tetragonal copper monoxide (P42/mmc), +2.4% [001] uniaxial strain | CHGNet 0.3.0 (machine-learned potential) | volume: 11 Å³/atom; vs experiment: unstrained CuO (C2/c): volume = 9.85 Å³/atom (diffraction)
Mg2SnSiO6 (R3) | DFT-PBE | volume: 10 Å³/atom
cubic cadmium difluoride | PET-MAD-S 1.6 (machine-learned potential) | volume: 13 Å³/atom; vs experiment: volume = 13.03 Å³/atom (diffraction)
monoclinic Si6Ge3CSn2 (Cm), (001)-plane biaxial strain: -1.5% | DFT-PBE | volume: 21 Å³/atom
Sr3ZrMoO7 (I4mm) | DFT-PBE | volume: 15 Å³/atom
tetragonal TiYAl2O6 (P4/mmm) | MACE-MPA-0 (machine-learned potential) | volume: 10 Å³/atom
cubic LiAg2Ge (Fm-3m) | PW91 | volume: 17 Å³/atom; vs experiment: volume = 15.82 Å³/atom (diffraction)
Y3TlZnP4 (P-43m), at 2 GPa | DFT-r2SCAN | volume: 29 Å³/atom
trigonal Zn4S2SeTe (P3m1), P3m1 atomic arrangement with 20% mixed pairs | DFT-PBE | volume: 23 Å³/atom
trigonal SnSi4C5 (P3m1) | DFT-r2SCAN | volume: 11 Å³/atom
monoclinic CoPt4Pd3Si8 (Pm) | DFT-PBEsol | volume: 14 Å³/atom
monoclinic Pt2Ir2SiGe3 (Pm) | DFT-PBEsol | volume: 15 Å³/atom
monoclinic TaWCN (Cm) | PET-MAD-S 1.6 (machine-learned potential) | volume: 11 Å³/atom
monoclinic Sn2Ge3SiN8 (Pm) | PET-MAD-S 1.6 (machine-learned potential) | volume: 13 Å³/atom
HfNbCN (R3m), +1.5% biaxial strain in the (0001) plane | DFT-PBEsol | volume: 11 Å³/atom
SnSiO4 (Imm2) | DFT-r2SCAN | volume: 21 Å³/atom
cubic nickel (Im-3m) | MACE-MPA-0 (machine-learned potential) | volume: 11 Å³/atom; vs experiment: Ni (Fm-3m): volume = 10.94 Å³/atom (diffraction)
rhombohedral Rb2Ni3TiF12 (R-3m) | PBE+U | volume: 16 Å³/atom
trigonal GeSi3 (P3m1), +0.8% [0001] uniaxial strain | MACE-MPA-0 (machine-learned potential) | volume: 21 Å³/atom
monoclinic MoReS4 (Cm) | PBE+D3(BJ) | volume: 17 Å³/atom
MnO2 (P42nm) | MACE-MPA-0 (machine-learned potential) | volume: 10 Å³/atom; vs experiment: MnO2 (P42/mnm): volume = 9.25 Å³/atom (diffraction)
rhombohedral CdMnO2 (R3m) | MACE-MPA-0 (machine-learned potential) (remark: not the ground state) | volume: 16 Å³/atom
trigonal Mg2CdZn3O6 (P3m1), (11-20)-plane biaxial strain: -1% | PBEsol+D3 | volume: 10 Å³/atom
Sr2BiNbO6 (P4/mmm) | DFT-PBE | volume: 16 Å³/atom